MoFeAl6 [C2/m, #12], -1.2% (100) biaxial strain / PBEsol / distance from Mo to its farthest first-shell neighbor: 2.825 angstrom / relative change in the (100) interplanar spacing: 0.770 %
SrRuO3 [I4/mcm, #140], +2.25% (001) biaxial strain / PW91 / mean density of states in a window of roughly ±0.2 eV centred on E_F: 0.750 states/eV per atom / spin polarization around the Fermi energy: -25.95 % / max. atomic spin moment m_s: 0.537 μB [experiment: SrRuO3 (Pnma): ordered moment 1.4 μB (for Ru, at a low temperature, by neutron diffraction, on a powder)]
LaYAl2O6 [I-42m, #121] / LDA / electron effective mass: 0.62 mₑ
Cd2AsCl [R-3m] / PW91 / mean density of states in a window of roughly ±0.2 eV centred on E_F: 0.210 states/eV per atom / mean Fermi velocity ⟨v_F⟩: 5.604 10⁵ m/s
Mo2ZrN3 [P-3m1, #164] / MACE-MPA-0 (machine-learned potential) / average volume per atom: 11.0 Å3/atom
In2SbBr [P-6m2, #187], under 3 GPa pressure / PBE+D4 / calculated E_gap: 0.00 eV
ordered HgS0.5Se0.5 [P3m1, #156] / BLYP / formation energy from the elements: -0.33 eV atom⁻¹
ordered W0.75Mo0.25Se2 [Imm2, #44], +1.6% (010) biaxial strain / GFN1-xTB (tight binding) / calculated lowest direct bandgap: 1.414 eV
YScN2 [C2/m, #12] / PET-OMat-S (machine-learned potential) / modulus of rigidity (Hill average): 126.3 GPa / Young's modulus E in the Hill approximation: 303.0 GPa / polycrystalline Poisson's ratio ν (Hill average): 0.199 / longitudinal sound speed in the polycrystalline material: 8.121 km/s / speed of sound (shear waves, polycrystal): 4.977 km/s / Θ_D (elastic): 692.5 K
ZrFe4Al8 [I4/mmm, #139], ferromagnetic / LDA / net spin moment: 0.35 μ_B/atom
KAsF6 [R-3, #148] / PW91 / calculated lowest direct bandgap: 4.949 eV
cubic Na2MoO4 / PBEsol / hole conductivity effective mass (directional harmonic mean): 6.270 mₑ
PtNiGeSi [Pmc2_1, #26], +1.5% [001]/[100] shear strain / PBE / calculated E_gap: 0.00 eV
AgMoO3 [Pm-3m, #221] / PBEsol / average volume per atom: 11.6 Å3/atom
cubic Ba2BiTaO6 [Fm-3m], +0.75% uniaxial strain along [001] / PET-MAD-S 1.6+D3(BJ) (machine-learned potential) / average volume per atom: 15.8 Å3/atom
Au5Cu3Sn8 [C2/m, #12], -1.5% (001) biaxial strain / r2SCAN / mean density of states in a window of roughly ±0.4 eV centred on E_F: 0.333 states/eV per atom / energy difference ΔE with respect to the unstrained lattice: 3.924 meV per atom / mean in-plane normal stress in the tension-positive convention: -1.843 GPa